Computed values

Task: estimate the r2SCAN+rVV10 result for Sc3N2S (P-3m1, #164).
Answer: shear modulus 125 GPa and Young's modulus 301 GPa

Task: estimate the r2SCAN+U result for MgCo2Mn2O8 (Imm2, #44).
Answer: shear modulus 74 GPa and Young's modulus 191 GPa

Task: estimate the r2SCAN+rVV10 result for SrAu8Bi3 (R3m, #160).
Answer: shear modulus 26 GPa and Young's modulus 71 GPa

Q: What does r²SCAN give for MgFe4 (I4/m, #87)?
A: The shear modulus is 54 GPa and the Young's modulus is 140 GPa.

Task: estimate the r2SCAN+rVV10 result for KSrNb2O6 (P4/mmm, #123).
Answer: shear modulus 112 GPa and Young's modulus 284 GPa

Task: estimate the r²SCAN result for Gd3CdAlS7 (P6_3, #173).
Answer: shear modulus 33 GPa and Young's modulus 85 GPa

Q: What does r²SCAN give for double perovskite NiMnSc2O6?
A: The shear modulus is 95 GPa and the Young's modulus is 246 GPa.

Task: estimate the r²SCAN result for TaNi2 (I4/mmm).
Answer: shear modulus 86 GPa and Young's modulus 231 GPa

Q: What does r²SCAN give for pseudocubic Si3P4 (P-43m, #215)?
A: The shear modulus is 62 GPa and the Young's modulus is 146 GPa.

Task: estimate the r²SCAN result for Zr2SnC MAX phase.
Answer: shear modulus 86.7 GPa and Young's modulus 215 GPa
Experimentally, it has a Young's modulus of 178 GPa.

Task: estimate the r²SCAN result for AgS2 (Pa-3).
Answer: shear modulus 21 GPa and Young's modulus 57 GPa

Task: estimate the r2SCAN+rVV10 result for Ba2SrO3 (Immm, #71).
Answer: shear modulus 43 GPa and Young's modulus 110 GPa

Q: What does r2SCAN+rVV10 give for LaTl2Bi2 (Cmcm, #63)?
A: The shear modulus is 14 GPa and the Young's modulus is 37 GPa.

Q: What does r²SCAN give for Au2ZnAl (P4mm, #99)?
A: The shear modulus is 40 GPa and the Young's modulus is 106 GPa.

Q: What does r²SCAN give for Fe2CrAl (Fm-3m)?
A: The shear modulus is 82 GPa and the Young's modulus is 204 GPa.

Task: estimate the r2SCAN+U result for SrFeTeO6 (C2, #5).
Answer: shear modulus 45 GPa and Young's modulus 117 GPa

Task: estimate the r2SCAN+rVV10 result for La2MgZrO6 (P21/c).
Answer: shear modulus 79 GPa and Young's modulus 203 GPa

Q: What does r²SCAN give for TiNbAlC (P-3m1, #164)?
A: The shear modulus is 124 GPa and the Young's modulus is 297 GPa.

Task: estimate the r2SCAN+U result for ZnMnTeO6 (P-31c, #163).
Answer: shear modulus 67 GPa and Young's modulus 174 GPa

Q: What does r2SCAN+rVV10 give for ThOTe (P4/nmm, #129)?
A: The shear modulus is 55 GPa and the Young's modulus is 135 GPa.

Q: What does r²SCAN give for Sr3Al3N5 (P-1, #2)?
A: The shear modulus is 57 GPa and the Young's modulus is 147 GPa.

Task: estimate the r²SCAN result for GeTeO5 (P21).
Answer: shear modulus 49 GPa and Young's modulus 123 GPa

Task: estimate the r2SCAN+D4 result for La4Rh2Br3 (R-3m).
Answer: shear modulus 14 GPa and Young's modulus 35 GPa

Q: What does r2SCAN+rVV10 give for Y2Ge (Cmcm, #63)?
A: The shear modulus is 38 GPa and the Young's modulus is 95 GPa.